Q: What does DFT (PBEsol) give for WP2 [Cmc2_1, #36] ((001)-plane biaxial strain: +2%, cell clamped out of plane)?
A: The average DOS within approximately ±0.2 eV of the Fermi level is 0.197 states/eV per atom, the total energy per atom referenced to zero strain is 17.54 meV atom⁻¹ and the direction-averaged in-plane stress σip (positive for tension) is 9.244 GPa.

Task: estimate the TPSS result for CoAsS [Pmn2_1, #31] (under +1.2% shear between [010] and [001]).
Answer: average DOS within approximately ±0.2 eV of the Fermi level 0.069 states/eV per atom

In experiments on NiS2 (Pa-3), the volume is 15.24 Å³/atom (135 K, diffraction).
Q: What does DFT (r2SCAN) give for NiS2 [Pnnm, #58]?
A: The average volume per atom is 14.9 Å^3/atom.

Q: What does DFT (r2SCAN) give for Mg2Zn2SeTe3 [Cm, #8]?
A: The lattice parameter a is 14.52 Å, the unit-cell parameter b is 4.345 Å, the unit cell dimension c is 7.565 Å, the calculated density is 4.534 g/cc, the mean nearest-neighbor separation is 2.602 Å and the conventional unit cell angle β is 100.2 deg.

Task: estimate the DFT-LDA result for La2Ge2Se [R-3m, #166] (under +0.75% shear between [0001] and [11-20]).
Answer: average DOS within approximately ±0.2 eV of the Fermi level 0.383 states/eV per atom

Task: estimate the DFT (r2SCAN) result for Mg2ZnCdHf2O8 [Imm2, #44] (lattice parameters set to Mg2ZnCdPt2O8 values) (remark: without LO-TO splitting).
Answer: top zone-centre optical mode 740 1/cm

Q: What does DFT (r2SCAN) give for Mg2ScPd3 [P4/mmm, #123]?
A: The lattice parameter a is 3.252 Å, the unit cell dimension c is 9.371 Å, the calculated density is 6.919 g/cc, the mean nearest-neighbor separation is 2.772 Å, the minimum first-shell distance around Sc is 2.797 Å and the maximum first-shell bond length around scandium is 2.797 Å.

Task: estimate the DFT (PBEsol) result for Ba6SnGeO2 [Fm-3m, #225].
Answer: computed energy gap 0.00 eV

Task: estimate the DFT (PBEsol) result for ZnCd5O6 [R32, #155] (remark: doubtful: the cell and its end members may not have kept one structure).
Answer: energy of mixing ΔE_mix (reference states: CdO and ZnO, both in space group P63/mmc) 19.53 meV atom⁻¹

Task: estimate the DFT (r2SCAN) result for MgPbSn2Te4 [P2/m] (+4.5% biaxial strain in the (001) plane) (remark: without LO-TO splitting).
Answer: top zone-centre optical mode 148 1/cm

Task: estimate the vdW-DF3-opt1 result for ordered Mg0.75Cd0.25O [Pmmm, #47] (uniaxial strain ε = +0.75% along [100]).
Answer: total energy per atom referenced to zero strain 0.407 meV atom⁻¹ and applied uniaxial stress (σ > 0 for tension) 1.813 GPa

Q: What does DFT (r2SCAN) give for Mg2ZrS3O [Cm, #8] (remark: without LO-TO splitting)?
A: The top zone-centre optical mode is 539 1/cm.

Q: What does PET-MAD-S 1.6 (machine-learned potential) give for Ga3Al3P4As2 [Pmm2, #25]?
A: The Debye temperature from elastic constants is 419.4 K.

Q: What does DFT (PBEsol) give for Ag2Cu [I4/mcm, #140] (remark: without LO-TO splitting)?
A: The top zone-centre optical mode is 281 1/cm.

Task: estimate the BLYP result for BaSrLuAsO6 [F-43m, #216].
Answer: conduction-band effective mass 0.36 m0

Task: estimate the PET-MAD-S 1.6 (machine-learned potential) result for Ba2CdO3 [P-3m1, #164].
Answer: VRH shear modulus G 17.28 GPa, Young's modulus (Voigt–Reuss–Hill average) 48.65 GPa, elastic stiffness constant C11 115.1 GPa, elastic stiffness constant C12 87.72 GPa, elastic stiffness constant C13 61.64 GPa and elastic stiffness constant C33 136.4 GPa

Q: What does DFT-LDA give for BiSeO [I4/mmm, #139]?
A: The VRH shear modulus G is 19.54 GPa, the Young's modulus (Voigt–Reuss–Hill average) is 54.43 GPa, the elastic stiffness constant C11 is 143.3 GPa, the elastic stiffness constant C12 is 86.37 GPa, the elastic stiffness constant C13 is 48.48 GPa and the elastic stiffness constant C33 is 120.2 GPa.

Measurements on SiC (4H, P63mc) at ambient pressure find a band gap of 3.26 eV (below 5 K).
Task: estimate the hybrid DFT (HSE06) result for 4H-SiC (at 7.5 GPa).
Answer: computed energy gap 3.24 eV

Task: estimate the HISS result for TiNi [Pmma, #51] (lattice parameters set to TiPd values).
Answer: min. optical phonon freq. at Γ (imag. as negative) -236.8 1/cm

As measured, InN (F-43m) has a highest zone-centre phonon of 457 cm⁻¹ (film, Raman scattering).
Task: estimate the DFT (PBEsol) result for B1 InN (uniaxial strain ε = -1.5% along [110]) (remark: without LO-TO splitting).
Answer: top zone-centre optical mode 298 1/cm

Task: estimate the rVV10 result for AgYTe2 [R3m, #160].
Answer: average volume per atom 35.9 Å^3/atom

Task: estimate the DFT-LDA result for NbGe2 [I4/mmm, #139] (lattice parameters set to VGe2 values).
Answer: average DOS within approximately ±0.2 eV of the Fermi level 0.289 states/eV per atom and Fermi velocity averaged over the Fermi surface 7.174 10⁵ m/s

Task: estimate the DFT (PBEsol) result for SnHgS2 [P3m1] (+0.5% uniaxial strain along [11-20]) (remark: doubtful: it relaxed to a cell whose proportions differ from the given one's by over 8%).
Answer: computed energy gap 0.19 eV

In experiments on MgSe (zincblende, F-43m) at ambient pressure, the band gap is 4.0 eV.
Q: What does DFT (PBEsol) give for rock-salt MgSe [Fm-3m] (at 4.5 GPa)?
A: The computed energy gap is 1.86 eV.

Task: estimate the DFT-LDA result for ZrN [P-62m, #189].
Answer: average DOS within approximately ±0.2 eV of the Fermi level 0.663 states/eV per atom

Task: estimate the DFT (PBEsol) result for Li2Tl2SSe3 [C2, #5].
Answer: formation energy -0.60 eV per atom

Q: What does MACE-MPA-0 (machine-learned potential) give for BaPt2Ni [R-3m, #166]?
A: The VRH shear modulus G is 31.96 GPa, the Young's modulus (Voigt–Reuss–Hill average) is 83.89 GPa, the elastic stiffness constant C11 is 185.8 GPa, the elastic stiffness constant C12 is 72.72 GPa, the elastic stiffness constant C13 is 13.92 GPa and the elastic stiffness constant C33 is 127.7 GPa.

Task: estimate the hybrid DFT (HSE06) result for Rh2PdAl [I4/mmm, #139] (lattice parameters set to Rh2PdSn values).
Answer: average DOS within approximately ±0.2 eV of the Fermi level 0.991 states/eV per atom and Fermi velocity averaged over the Fermi surface 2.741 10⁵ m/s

Task: estimate the hybrid DFT (HSE06) result for CoWN2 [P6_3mc, #186] (remark: not the ground state).
Answer: average DOS within approximately ±0.2 eV of the Fermi level 0.103 states/eV per atom, near-EF spin polarization -37.24 % and maximum atom-resolved spin moment 2.376 μB

Task: estimate the HISS result for Ta5V [Cmmm, #65] ((010) in-plane biaxial strain of +0.75%).
Answer: computed energy gap 0.00 eV

Task: estimate the hybrid DFT (HSE06) result for NbPt [Amm2] (+1% uniaxial strain along [001]) (remark: without LO-TO splitting).
Answer: top zone-centre optical mode 212 1/cm

Task: estimate the DFT (PBEsol) result for Ti2PdAu3 [P4mm] (on the lattice of Zr2PdAu3).
Answer: min. optical phonon freq. at Γ (imag. as negative) 46.71 1/cm